Calculated properties

## CsAcSeTe (R3m)
PBEsol results
energy of formation: -1.62 eV per atom

## Ba4AlGaTe8 (Pm)
PBEsol results
bulk modulus: 28 GPa

## Hf2MnRu (Fm-3m)
PBEsol results
remark: without LO-TO splitting
top optical phonon: 211 cm⁻¹

## LaCo2Al (R-3m)
HSE06 results
energy of formation: -0.28 eV per atom

## CaPtAl (P4/nmm)
HSE06 results
remark: without LO-TO splitting
top optical phonon: 311 cm⁻¹

## Th3P4 (R-3m)
mTASK results
mean electron mass: 0.18 electron masses

## BeO (P63/m), under an applied pressure of 6 GPa
PBEsol results
volume: 7.9 Å³ per atom
measured: BeO (P63mc) at ambient pressure: volume = 6.90 Å³/atom (diffraction)

## CuBS2 (I-42d), +1% uniaxial strain along [110]
r2SCAN results
lowest optical phonon at the zone centre (negative if imaginary): 100.6 cm⁻¹
mean electronic relative permittivity: 7.761
long-wavelength refractive index (mean over directions): 2.786